Calculated properties

Experimentally, unstrained BiCrO3 (monoclinic distorted perovskite, C2/c) has an ordered moment of 2.55 μB (powder, for Cr, neutron diffraction).
Q: What does PBEsol give for BiCrO$_3$ (bismuth chromite) (space group R32) (under uniaxial strain of -2% in the [0001] direction)?
A: The largest spin moment on one atom is 2.368 μB, the energy relative to the unstrained cell is 0.961 meV/atom and the uniaxial stress, positive in tension is -1.178 GPa.

Q: What does PBE+U give for CsK2Mn2F9 (space group P-62c)?
A: The largest spin moment on one atom is 3.960 μB.

Q: What does PBE give for FeCdTe$_2$ (space group P$\bar{4}$m2) ((001) plane strained biaxially by +3%)?
A: The largest spin moment on one atom is 3.051 μB, the energy relative to the unstrained cell is 6.575 meV/atom and the mean in-plane stress, positive in tension is 1.174 GPa.

Task: estimate the PBE result for Fe$_{24}$Ti$_4$Hf (space group I$\bar{4}$3m).
Answer: largest spin moment on one atom 2.270 μB

Task: estimate the r2SCAN result for V$_2$MgCaO$_6$ (space group Cmcm).
Answer: largest spin moment on one atom 0.940 μB

Task: estimate the PBE result for a nanosheet of FeCrBr$_6$ (remark: not the ground state).
Answer: largest spin moment on one atom 3.799 μB

Task: estimate the r2SCAN result for V$_8$ZnCu$_3$O$_{16}$ (space group C2).
Answer: largest spin moment on one atom 1.710 μB

Q: What does PBE0 give for ilmenite-type manganese metastannate?
A: The largest spin moment on one atom is 4.568 μB.

Task: estimate the r2SCAN result for InNiBaF$_7$ (space group C2/c).
Answer: largest spin moment on one atom 1.760 μB

Q: What does PBE give for Y4CrGa12 (space group Im-3m)?
A: The largest spin moment on one atom is 1.960 μB.

Q: What does PBE+U give for Sn$_3$FeNaO$_8$ (space group Cm)?
A: The largest spin moment on one atom is 4.300 μB.

Q: What does PBEsol give for NdLaLi$_2$O$_4$ (space group I$\bar{4}$m2)?
A: The largest spin moment on one atom is 2.822 μB.